C16H24Cl2N2O4 (P-1): calculated and measured properties

### Volume
| source | value | notes |
|---|---|---|
| r2SCAN+D3(BJ)-ATM | 8.561 Å³/atom | calculated |
| rVV10 | 8.528 Å³/atom | calculated |
| HSE06+D3 | 8.698 Å³/atom | calculated |
| PET-OMAD-S+D3(BJ) (machine-learned potential) | 8.303 Å³/atom | calculated |
| r2SCAN+rVV10 | 8.38 Å³/atom | calculated |
| r2SCAN+D3(BJ) | 8.459 Å³/atom | calculated |
| lab | 8.71 Å³/atom | 100 K, diffraction |